compound & symmetry & system & method & computed E$_{g}$ [eV] & measured \\
\hline
TlAlO2 & Ima2 & - & DFT-PBEsol & 2.6 & - \\
NaSbV4O12 & P-1 & +1% biaxial strain in the (001) plane & DFT-HSE06 & 2.4 & - \\
HfTi7O16 & P1 & +1% uniaxial strain along [001] & DFT-HSE06 & 3.9 & - \\
NbZr$_{3}$Se$_{6}$Te$_{2}$ & P3m1 & with the lattice vectors of NbMo$_{3}$Se$_{6}$Te$_{2}$ & OFR2 & 0.0 & - \\
SrNb$_{2}$O$_{6}$ & P-31m & under biaxial strain of -1.6% in the (0001) plane & DFT-HSE06 & 5.5 & unstrained SrNb2O6 (P21/c): band gap 4.18 eV (powder, UV-vis diffuse reflectance absorption edge) \\
Ta$_{8}$Nb$_{2}$Pd & C2/m & +0.8% uniaxial deformation along [010] & DFT-r2SCAN & 0.0 & - \\
Ba$_{4}$AsS$_{3}$ & Pm-3m & under biaxial strain of +1.2% in the (111) plane & vdW-DF-cx & 0.0 & - \\
cubic Cs$_{2}$AgBiBr$_{6}$ & - & - & HSE06@PBE & 2.1 & band gap 2.19 eV (elpasolite (double perovskite), powder, indirect) \\
Zn2Sn2SiO8 & C2/m & - & DFT-HSE06 & 3.3 & - \\
Pd$_{7}$PbSb$_{2}$ & Fmmm & - & r²SCAN+SOC & 0.0 & - \\
CuAgSi$_{4}$Sb$_{6}$ & Cm & - & SG4 & 0.0 & - \\
Sn$_{2}$Te$_{5}$ & C2/m & - & DFT-HSE06 & 0.7 & - \\